When cubic beryllium zinc sulfide BeZn$_{3}$S$_{4}$ (P-43m) is calculated with PBEsol, the hole mass (harmonic mean over directions) is 0.455 m_e, the shear modulus (Hill average) is 40.09 GPa, the Young's modulus (Hill average) is 103.7 GPa, the elastic constant C11 is 117.9 GPa and the elastic constant C12 is 66.69 GPa. Experiment gives YPd2Sn (Fm-3m) a volume of 18.81 Å³/atom (diffraction). We ran BEEF-vdW on YPd2Sn (Fm-3m) and found that its volume is 20.0 Å³/atom. We ran HSE06 on CsRb3HFBr2 (Pm) and found that its computed band gap is 4.68 eV. We ran SevenNet-l3i5+D3(BJ) (machine-learned potential) on tetragonal Ga$_{4}$SnAs$_{2}$Se (I-42m) and found that its volume is 24.9 Å³/atom. When tetragonal Ca$_{2}$SiTe$_{4}$ (I-42m) is calculated with r²SCAN, the computed smallest direct gap is 1.782 eV. We ran r²SCAN on trigonal francium hafnium fluoride Fr$_{2}$HfF$_{6}$ (P-3m1) and found that its lowest optical phonon at the zone centre (negative if imaginary) is 42.93 cm⁻¹, its mean electronic relative permittivity is 2.316, its long-wavelength refractive index (mean over directions) is 1.522 and its birefringence (extraordinary less ordinary index) is -0.027. We ran optB88-vdW on cubic zirconium aluminum carbide Zr$_{3}$AlC (Pm-3m) and found that its density of states within about 0.2 eV of the Fermi level is 0.477 states/eV per atom. When Rb4ClBr3 (Pm-3m) is calculated with PBEsol+D3(BJ) (remark: without LO-TO splitting), the highest zone-center phonon is 114 cm-1. When trigonal Mg$_{2}$Zn$_{4}$S$_{5}$Se (P3m1) is calculated with LDA, the hole mass (harmonic mean over directions) is 0.416 m_e. We ran MACE-MPA-0 (machine-learned potential) on trigonal BaBePH (P3m1) and found that its bulk modulus is 49 GPa. When monoclinic PbHgSeTe (Cm) is calculated with SevenNet-l3i5 (machine-learned potential), the highest zone-centre vibration of the computed cell is 184.0 cm⁻¹. When trigonal intermetallic YInGa (P3m1) is calculated with HSE06 (remark: doubtful: it relaxed to a cell whose proportions differ from the given one's by over 8%), the density of states within about 0.2 eV of the Fermi level is 0.313 states/eV per atom, the mean Fermi velocity is 8.012 10⁵ m/s, the shear modulus (Hill average) is 32.28 GPa, the Young's modulus (Hill average) is 80.99 GPa, the elastic constant C11 is 141.3 GPa and the elastic constant C12 is 32.90 GPa.